DFT results

DFT (r2SCAN) gives SmFe2H6 (samarium iron hydride) in P6/mmm a shear modulus of 63 GPa and a Young's modulus of 157 GPa.
r²SCAN0 gives calcium hafnate in R3c a calculated band gap of 7.57 eV.
r²SCAN+rVV10 gives Al2SeS2 in Cc a net magnetic moment of 0.00 μB/atom.
PBEsol+DMFT at 600 K with a fixed double counting predicts that Mn2GaC MAX phase in P63/mmc has a magnetic ions' share of the states at the poorer edge of the gap by DMFT, taken as 0 if there is no gap or a wide band sets it of 0.00 %.
r²SCAN+rVV10 predicts that Ag2Al2SeS3 in C2 has a volume of 21.7 Å³/atom.
DFT (r2SCAN) predicts that the (0001) surface plane of Hf-Cu-Sn compound Hf5CuSn3 in P63/mcm has a work function of 3.56 eV.
r²SCAN's harmonic phonons predicts that scandium aluminate perovskite in Pnma has a zero-point shift of the gap at a fixed lattice, with r2SCAN's phonons of -657 meV and a shift of the gap at 300 K at a fixed lattice, with r2SCAN's phonons of -730 meV.
As measured, CaSe (Fm-3m) has a band gap of 3.85 eV. hybrid DFT (HSE06) gives rock-salt calcium selenide a calculated band gap of 3.00 eV.
Experimentally, MoSe2 (P63/mmc) has a band gap of 1.1 eV (2H, indirect). G₀W₀@r²SCAN, with r²SCAN's spin-orbit correction gives 2H-molybdenum diselenide in P63/mmc (light: lamp, lifetime: 1, gap: G0W0, bands: semilocal) a calculated band gap in the cell of 1.26 eV.
DFT (r2SCAN) predicts that BaRuO4 (barium ruthenium oxide) in P21/c has a bulk modulus of 49 GPa.
hybrid DFT (HSE06) gives ScGa(BO3)2 in R-3 a bulk modulus in HSE06 of 192.9 GPa, a shear modulus in HSE06 of 100 GPa and a Young's modulus in HSE06 of 256 GPa.
PBEsol+DMFT at 600 K with a fixed double counting gives Ca4Ti4O11 (calcium titanium oxide) in P1 (double counting: fixed, bands: pbesol, kelvin: 600) a magnetic ions' share of the states at the poorer edge of the gap by DMFT, taken as 0 if there is no gap or a wide band sets it of 0.00 %.
DFT (r2SCAN) predicts that KIrSe2 (potassium iridium selenide) in P-3m1 has a bulk modulus of 65 GPa.
r²SCAN+rVV10 predicts that Ba4Si3Br2 in P21/c has a net magnetic moment of 0.00 μB/atom.
DFT (r2SCAN) gives SrBi2O6 (strontium bismuth oxide) in P-31m a density of 6.92 g/cm³, an energy above competing phases of 21 meV/atom and a cohesive energy of 4.09 eV/atom.
HSE06+D3 predicts that Ba2CdAs2 (barium cadmium arsenide) in Cmc21 has a formation energy of -1.13 eV/atom.
DFT (r2SCAN) predicts that the Sc-Mn-Ir compound Sc2Mn3Ir in C2/m has a lead of the lowest order, collinear or not, over parallel spins of 215 meV per magnetic atom.
r²SCAN+rVV10, quasi-harmonic to first order gives MgCdZn2Te4 (magnesium cadmium zinc telluride) in I-42m a mean linear thermal expansion at 300 K by r2SCAN of 6.9 10⁻⁶/K, a mean linear thermal expansion from 300 to 1000 K by r2SCAN of 7.3 10⁻⁶/K, a mean Grüneisen parameter at 300 K by r2SCAN of 0.73 and a thermal pressure coefficient at 300 K by r2SCAN of 0.94 MPa/K.
diffusion Monte Carlo on cohesion (with LDA's fixed nodes) gives Rb2BaCl6 in P-1 a cohesive energy by diffusion Monte Carlo of 3.37 eV per atom.
r²SCAN with spin-orbit coupling predicts that Sr3As4 in Fdd2 has an overall share of the conduction edge's spins on one axis in r2SCAN of 100 % and a valley splitting of the valence edge in r2SCAN of 1 meV.
Experimentally, Co2Si (Pnma) has a density of 7.28 g/cm³ (273 K). OFR2 predicts that dicobalt silicide in Pnma has a density of 7.83 g/cm³ and a states at Fermi level of 0.80 per eV per atom.
r²SCAN+rVV10 predicts that SbSe2 in Cmc21 has a volume of 26.7 Å³/atom.
DFT (r2SCAN) gives LiIr2O6 (lithium iridium oxide) in P321 (remark: the magnetic order is undecided) a net magnetic moment of 0.00 μB/atom.
r²SCAN+U gives Li3V5O10 in P1 a formation energy of -2.44 eV/atom.